a (010)-oriented thortveitite-type scandium digermanate surface (Sc-terminated, with 2 O beneath, from the bulk band edges) was studied in DFT-HSE06, where its VBM depth below vacuum equals 8.18 eV.

a (01-12)-oriented LaRhF6 surface (R-3) (F-terminated, with 2 F beneath, from the bulk band edges) was studied in DFT-r2SCAN, where its VBM depth below vacuum equals 6.47 eV.

a (001)-oriented LaBiOSe2 surface (P4/nmm) (Se-terminated, with Bi beneath, from the bulk band edges) was studied in r2SCAN+rVV10, where its VBM depth below vacuum equals 5.62 eV.

a (111)-oriented UH12C8O6 surface (P-1) (terminated by O (out of CO), with H, C, O, H, HCO, C (out of CO) and H beneath, from the bulk band edges) was studied in r2SCAN+rVV10, where its VBM depth below vacuum equals 8.67 eV.

Within DFT-HSE06, the (112) surface of AgGaGeO4 (I-4) (ending in half a plane of O over AgGaGe, from the bulk band edges) is found to have a VBM depth below vacuum of 7.35 eV.

a (001)-oriented Sn2GeF8 surface (C2/m) (Sn-terminated, with F beneath, from the bulk band edges) was studied in DFT-HSE06, where its VBM depth below vacuum equals 7.03 eV.

a (001)-oriented LaSiP3 surface (P21/c) (P-terminated, with Si beneath, from the bulk band edges) was studied in DFT-HSE06, where its VBM depth below vacuum equals 5.26 eV.

a (010)-oriented double perovskite NaNd2IrO6 surface (O-terminated, with O and Nd beneath, from the bulk band edges) was studied in DFT-HSE06 (remark: 4f levels left out), where its VBM depth below vacuum equals 5.25 eV.

a (110)-oriented Be2PN3 surface (Cmc21) (BePN2-terminated, with BeN beneath, from the bulk band edges) was studied in DFT-r2SCAN, where its VBM depth below vacuum equals 7.00 eV.

The (110) surface of CuCoF4 (Cmmm) (ending in F over Co, from the bulk band edges) was studied in DFT-HSE06, where its VBM depth below vacuum equals 8.22 eV.

a (103)-oriented ordered GeSe0.25S0.75 surface (Pm) (terminated by S (out of GeSeS), with Ge, Ge, a half-occupied layer of S and GeSeS beneath, from the bulk band edges) was studied in r2SCAN+rVV10, where its VBM depth below vacuum equals 4.94 eV.

a (101)-oriented BeSnSb2 surface (I-42d) (Sn-terminated, with Sb beneath, from the bulk band edges) was studied in r2SCAN+rVV10, where its VBM depth below vacuum equals 4.47 eV.

The (210) surface of In3GaSb4 (P-43m) (ending in Sb over InGa, from the bulk band edges) was studied in DFT-HSE06, where its VBM depth below vacuum equals 4.67 eV.

Within DFT-r2SCAN, a (10-14)-oriented MgTiN2 surface (R-3m) (MgTiN2-terminated, with MgTiN2 beneath, from the bulk band edges) is found to have a VBM depth below vacuum of 4.19 eV.

Within DFT-HSE06, a (10-10)-oriented La2Si3O9 surface (P63/m) (terminated by 2 O, with 2 O and 2 La beneath, from the bulk band edges) is found to have a VBM depth below vacuum of 7.64 eV.

The (010) surface of BaNb2O6 (Pbam) (ending in half a plane of Ba over O, from the bulk band edges) was studied in DFT-HSE06, where its VBM depth below vacuum equals 6.56 eV.

Within DFT-r2SCAN, a (010) slab of UO2(IO3)2 (uranyl(VI) iodate) (P21/c) (O-terminated, with I beneath, from the bulk band edges) is found to have a VBM depth below vacuum of 8.04 eV.

The (110) surface of CaGa4O7 (C2/c) (ending in O over Ga and O, from the bulk band edges) was studied in DFT-HSE06, where its VBM depth below vacuum equals 7.68 eV.

Within DFT-HSE06, a (010)-oriented HgBeS2 surface (Pna21) (S-terminated, with HgBe beneath, from the bulk band edges) is found to have a VBM depth below vacuum of 6.52 eV.

Within DFT-HSE06, a (10-12)-oriented CaCuAs surface (P63/mmc) (CuAs-terminated, with 2 Ca beneath, from the bulk band edges) is found to have a VBM depth below vacuum of 3.27 eV.

Within DFT-r2SCAN, a (001)-oriented anti-Ruddlesden-Popper Ca4P2O surface (Ca-terminated, with P beneath, from the bulk band edges) is found to have a VBM depth below vacuum of 3.65 eV.

Within DFT-r2SCAN, the (110) surface of AgZn2InS4 (I-42m) (ending in Zn2S2 over AgInS2, from the bulk band edges) is found to have a VBM depth below vacuum of 6.23 eV.

Within r2SCAN+rVV10, a (110)-oriented SrHgGeSe4 surface (Ama2) (terminated by 2 Se, with 2 Se and Hg beneath, from the bulk band edges) is found to have a VBM depth below vacuum of 5.61 eV.

A (100) slab of SrTiO3 (strontium titanium trioxide) (P4mm) (terminated by a half-occupied layer of TiO2, with SrO beneath, from the bulk band edges) was studied in DFT-r2SCAN, where its VBM depth below vacuum equals 5.79 eV. In the lab, SrTiO3 (cubic perovskite, Pm-3m) shows an ionisation energy of 7.5 eV ((001) face, photoelectron spectroscopy).

Within r2SCAN+rVV10, the (110) surface of La3Au3Bi4 (I-43d) (ending in half a plane of Bi over LaAu, from the bulk band edges) is found to have a VBM depth below vacuum of 4.51 eV.

Within DFT-HSE06, a (11-1)-oriented USb2O6 surface (C2/m) (terminated by 2 O, with O beneath, from the bulk band edges) is found to have a VBM depth below vacuum of 6.59 eV.

The (10-1) surface of YRuO4 (P21/c) (ending in Y over RuO, from the bulk band edges) was studied in DFT-r2SCAN, where its VBM depth below vacuum equals 5.32 eV.

a (103)-oriented BaYFe2O5 surface (P4/mmm) (terminated by 0.5 O (out of YO), with O, Ba and Fe beneath, from the bulk band edges) was studied in r2SCAN+U, where its VBM depth below vacuum equals 3.37 eV.

Within DFT-HSE06, a (100)-oriented Ba2WO5 surface (Pnma) (terminated by BaO2 (out of BaWO2), with O, W (out of BaWO2) and BaO beneath, from the bulk band edges) is found to have a VBM depth below vacuum of 5.85 eV.

A (001) slab of MoO(PO4) (P4/n) (O-terminated, with Mo and 4 O beneath, from the bulk band edges) was studied in r2SCAN+U+rVV10, where its VBM depth below vacuum equals 7.31 eV.

Within DFT-r2SCAN, a (110)-oriented SrB4S7 surface (Pmn21) (B-terminated, with S beneath, from the bulk band edges) is found to have a VBM depth below vacuum of 6.34 eV.

The (110) surface of BeCN2 (I-42d) (ending in N over BeC, from the bulk band edges) was studied in DFT-HSE06, where its VBM depth below vacuum equals 7.63 eV.